When Ba2ZnTeO6 [Fm-3m] is calculated with HSE06@PBE, the calculated smallest direct gap is 2.373 eV.
We ran HSE06@PBE on sanmartinite (zinc tungsten oxide) and found that its calculated smallest direct gap is 4.777 eV.
When orthorhombic SnSi₂O₆ [C222] is calculated with DFT-PBEsol, the calculated smallest direct gap is 3.080 eV.
We ran TASK on TiNiGe [F-43m] (on the lattice of TiNiSn) and found that its calculated smallest direct gap is 1.497 eV.
When trigonal LaLuO₃ (lanthanum lutetium oxide) [P3m1] ((0001) plane strained biaxially by +2%, remaining dimensions unchanged) is calculated with WC, the calculated smallest direct gap is 4.174 eV. When LaLuO3 (Pnma) is measured, the optical gap is 5.6 eV (at an unstated temperature, on a single crystal).
We ran PBE+D3(BJ) on HfPtS4 [P2/m] and found that its calculated smallest direct gap is 0.899 eV.
We ran HSE06@PBE on monoclinic disodium carbonate ((010) biaxial strain, ε = +2%) and found that its calculated smallest direct gap is 5.907 eV.
When monoclinic LiSb₃O₈ [P2₁/c] is calculated with r2SCANh, the calculated smallest direct gap is 2.591 eV.
We ran WC on monoclinic LiNbO₃ (lithium metaniobate) [C2/m] ((001) biaxial strain, ε = +2%) and found that its calculated smallest direct gap is 3.526 eV. Measurements on unstrained LiNbO3 (R3c) find a smallest direct gap of 4.0 eV (single crystal, 298 K, direct transition).
We ran HSE06@PBE on Ge2SiN4 [Pm] (+2% biaxial strain in the (001) plane) and found that its calculated smallest direct gap is 4.159 eV.
We ran PBE+D3(BJ) on wurtzite ZnO [P63mc] (+1.5% biaxial strain in the (11-20) plane) and found that its calculated smallest direct gap is 0.645 eV. As measured, unstrained ZnO (wurtzite, P63mc) has a band gap of 3.37 eV (bulk).
When HfSnO4 [P-4m2] is calculated with rSCAN, the calculated smallest direct gap is 2.442 eV.